crystal	space group	system	lab value	functional	remark	result
F3Lu	P-3m1, trigonal	[1-100], [11-20] shear strain component = +3%	unstrained F3Lu (Pnma): static permittivity = 9.093 (along a, 295 K, polarized infrared reflectance)	DFT (PBEsol)	-	static k value 11
NbS3Se3Sn2	P3m1, trigonal	-	-	r2SCAN meta-GGA	-	average DOS within approximately ±0.2 eV of the Fermi level 0.245 states/eV per atom
AgNaSe	P4/nmm, tetragonal	-	-	DFT (PBE)	doubtful: the gap is so narrow that the bands may be crossed or inverted	computed smallest direct gap 0.042 eV
NiPdPt2Si4	Pm, monoclinic	P = 4 GPa	-	r2SCAN meta-GGA	-	unit-cell edge length a 5.421 angstrom; lattice constant b 3.488 angstrom; unit-cell edge length c 5.905 angstrom; ρ 9.929 g cm⁻³; nearest-neighbor distance averaged over all atoms 2.362 angstrom; minimum first-shell distance around Pt 2.395 angstrom
C2Ge2Si3Ta	P3m1, trigonal	-	-	GFN1-xTB (tight binding)	-	c33 226.5 GPa; c44 21.89 GPa; Poisson's ratio (Voigt–Reuss–Hill average) 0.379; longitudinal sound velocity vl (polycrystalline) 5.039 km s⁻¹; vt (polycrystal) 2.227 km s⁻¹; Debye temperature from elastic constants 294.6 K
Au4CsSe3	P4/mmm, tetragonal	-	-	PET-OMAD-S (machine-learned potential)	-	average volume per atom 24 Å3/atom
N2OSiZr	Cm, monoclinic	-	-	mBJ	-	CBM effective mass 1.87 mₑ
AgAlCo	I4mm, tetragonal	uniaxially strained by -1.6% along [001]	-	RPBE	doubtful	average DOS within approximately ±0.2 eV of the Fermi level 0.482 states/eV per atom
Al2GaS6Sc	R3, rhombohedral	-	-	PET-MAD-S 1.6 (machine-learned potential)	without LO-TO splitting	highest-frequency Γ mode without LO–TO splitting 377 cm-1
Pb3C2Ge	P3m1	-	-	PET-OMAD-S (machine-learned potential)	-	G_Hill 19.62 GPa; aggregate Young's modulus Y (VRH) 53.16 GPa; c11 93.33 GPa; c12 42.69 GPa; c13 42.23 GPa; c33 109.0 GPa
PbSi6Sn	P-42m, tetragonal	-	-	SevenNet-l3i5 (machine-learned potential)	-	G_Hill 26.42 GPa; aggregate Young's modulus Y (VRH) 68.51 GPa; c11 89.71 GPa; c12 44.51 GPa; c13 39.77 GPa; c33 79.02 GPa
Pb2Se3Sn	P-3m1, trigonal	-	-	MACE-MPA-0 (machine-learned potential)	-	lowest optical phonon frequency at Γ (imaginary shown as negative) 37.62 cm-1